Computed values

TiCu9 in C2/m
functional: DFT-r2SCAN
computed band gap: 0.00 eV

monoclinic KCd3Cl7·4H2O in P2_1/m, no. 11
functional: DFT-HSE06
computed band gap: 4.98 eV

tetragonal Ca2FeSbO6 in I4/m, no. 87
functional: DFT-HSE06
computed band gap: 3.54 eV

LiTl2AlF6 in Fm-3m
functional: DFT-HSE06
computed band gap: 5.51 eV

tetragonal PdAg2Au9 in P4/mmm, no. 123
functional: DFT-r2SCAN
computed band gap: 0.00 eV

orthorhombic TlMnHfS3 in Cmcm, no. 63
functional: DFT-HSE06
computed band gap: 0.00 eV

CsMgTiI6 in C2
functional: r2SCAN+U+rVV10
computed band gap: 1.58 eV

monoclinic Na2NpTi2S6 in C2/m, no. 12
functional: DFT-HSE06
computed band gap: 1.34 eV

WTe2 in Pmn21
functional: DFT-HSE06
computed band gap: 0.00 eV
expt.: WTe2 (1T' monolayer, Pmn21): band gap 0.06 eV (monolayer, film, doped, ARPES)

C17H14Cl2O3 in P-1
functional: DFT-HSE06
computed band gap: 2.72 eV

hexagonal Pr5Zr3Ni16As12 in P-62m, no. 189
functional: DFT-r2SCAN
remark: 4f levels left out
computed band gap: 0.00 eV

monoclinic Cr2F5 in C2/c, no. 15
functional: DFT-HSE06
computed band gap: 2.62 eV

alpha-BeSO4
functional: DFT-HSE06
computed band gap: 9.14 eV

rhombohedral Ba2AuP in R-3m, no. 166
functional: DFT-HSE06
computed band gap: 1.16 eV

Sr3TeO6 in P-1
functional: DFT-HSE06
computed band gap: 5.12 eV

hexagonal CoNi6Cu2 in P-6m2, no. 187
functional: DFT-r2SCAN
computed band gap: 0.00 eV